DFT results

compound	space group	system	measured	method	remark	result
NbSiO4	No. 119	-	-	SCAN	doubtful: it includes the strain energy of another functional's geometry	formation energy -2.56 eV/atom
Ti2Pt2SiGe	P-4m2	-3.6% uniaxial strain along [100]	-	AM05	-	volume 16.7 Å³/atom
Sn5Si3	P3m1	-	-	GFN1-xTB (tight binding)	-	elastic constant C44 14.48 GPa
HfZr3O8	I-42m	+1.5% uniaxial strain along [001]	-	DFT-PBE	-	mean transverse strain -0.139 %
InCuF4	No. 65	-	-	DFT-PBEsol	-	net magnetic moment 0.03 μB/atom
Ge4SiC3	No. 156	-	-	DFT-PBEsol	-	lattice constant a 3.429 Å; lattice constant c 11.61 Å; density 4.983 g/cm³; mean distance to the nearest neighbour 2.045 Å
tetragonal zirconium oxysulfide	-	-2% uniaxial deformation along [110]	-	PBE0	-	computed smallest direct gap 2.172 eV
SnZn2SiO6	No. 146	-	-	DFT-PBEsol	-	computed smallest direct gap 2.494 eV
B2 AlSc	-	-	-	DFT-PBE	-	density of states within about 0.2 eV of the Fermi level 0.414 states/eV per atom; mean Fermi velocity 4.626 10⁵ m/s; shear modulus (Hill average) 41.20 GPa; Young's modulus (Hill average) 104.6 GPa; elastic constant C11 90.81 GPa; elastic constant C12 68.26 GPa
akimotoite (magnesium metasilicate)	-	under biaxial strain of -2% in the (0001) plane	unstrained MgSiO3 (R-3): volume 8.75 Å³/atom (diffraction)	PET-OMat-S (machine-learned potential)	-	volume 8.8 Å³/atom
AuMnSb	I-4m2	-	-	LAK	-	net magnetic moment 0.00 μB/atom
PtInAl	F-43m	+3.6% biaxial strain in the (001) plane	-	DFT-PBE	-	computed band gap 0.00 eV
InAu	No. 156	-	InAu (phase not stated): formation enthalpy -10.8 kcal/mol (298.15 K)	DFT-PBE	-	formation energy -0.06 eV/atom
stannic oxide	No. 154	-	SnO2 (P42/mnm): shear modulus 101.7 GPa, Young's modulus 230 GPa (typical, dense ceramic)	DFT-PBE	-	shear modulus (Hill average) 6.71 GPa; Young's modulus (Hill average) 17.62 GPa; elastic constant C11 19.96 GPa; elastic constant C12 11.42 GPa; elastic constant C13 10.29 GPa
MoTiS3	No. 11	-2.25% biaxial strain in (001), no Poisson relaxation	-	DFT-r2SCAN	-	mean distance to the nearest neighbour 2.376 Å; shortest distance from Mo to its first shell of neighbours 2.336 Å; longest distance from Mo to its first shell of neighbours 2.769 Å
NaBSe2	No. 156	-	-	PET-OMAD-S (machine-learned potential)	-	formation energy -0.13 eV/atom
Zn3CdSe4	No. 215	-	-	DFT-PBEsol	-	volume 23.8 Å³/atom
BiFeSrPbO6	No. 216	3 GPa	-	DFT-PBEsol	not the ground state	net magnetic moment 0.29 μB/atom
wurtzite AlSb	P63mc	on the lattice of GaSb	unstrained AlSb (zincblende, F-43m): band gap 1.58 eV (300 K)	PBE0	-	computed band gap 2.29 eV
CdGeNSb	No. 156	-	-	DFT-PBEsol	without LO-TO splitting	highest zone-center phonon frequency 604 cm-1
InAu3Sb	No. 10	uniaxial strain ∥ [001]: +3%, transverse dimensions constant	-	DFT-PBEsol	doubtful	energy relative to the unstrained cell 6.858 meV/atom
CSi7	No. 215	-	-	PET-OMat-S (machine-learned potential)	-	bulk modulus 102 GPa
Sn3SeO6	No. 2	+1.6% biaxial strain in (001), no Poisson relaxation	-	rev-vdW-DF2	doubtful	hole mass (harmonic mean over directions) 2.423 m_e
B2 CoFe	-	-	a = 2.85 Å (simple cubic), density 8.2 g/cm³ (wairauite)	DFT-PBE	-	lattice constant a 2.842 Å; density 8.307 g/cm³; mean distance to the nearest neighbour 2.461 Å
cubic barium fluoride	No. 225	under biaxial strain of -1% in the (110) plane	unstrained BaF2 (CaF2 type, Fm-3m): density 4.9 g/cm³ (powder, 300 K, X-ray diffraction)	DFT-PBE	-	density 4.749 g/cm³; mean distance to the nearest neighbour 2.700 Å; shortest distance from F to its first shell of neighbours 2.700 Å; longest distance from F to its first shell of neighbours 2.721 Å; strain normal to the (110) plane 0.896 %
SnGeSiN4	No. 6	-	-	PET-OMat-S (machine-learned potential)	without LO-TO splitting	highest zone-center phonon frequency 970 cm-1
In2ClBr	No. 123	-	-	WC	-	hole mass (harmonic mean over directions) 0.253 m_e; shear modulus (Hill average) 10.28 GPa; Young's modulus (Hill average) 27.82 GPa; elastic constant C11 44.21 GPa; elastic constant C12 25.45 GPa
Ba4Te3Se	Pm-3m	-	-	GW (G₀W₀@PBE)	-	computed smallest direct gap 2.533 eV
MoVNbO8	No. 8	+2% uniaxial deformation along [001]	-	DFT-r2SCAN	-	volume 13.6 Å³/atom
CdZnO2	P3m1	-	-	DFT-PBEsol	-	lowest optical phonon at the zone centre (negative if imaginary) 62.06 cm⁻¹
ZnMgO2	No. 166	-2.25% uniaxial deformation along [0001]	-	rigid-ion Morse (force field)	-	energy relative to the unstrained cell 4.124 meV/atom; uniaxial stress, positive in tension -6.232 GPa
Pt8Ge3Si5	Pm	-1% biaxial strain in the (001) plane	-	DFT-PBE	-	density of states within about 0.4 eV of the Fermi level 0.278 states/eV per atom; energy relative to the unstrained cell 2.664 meV/atom; mean in-plane stress, positive in tension -2.407 GPa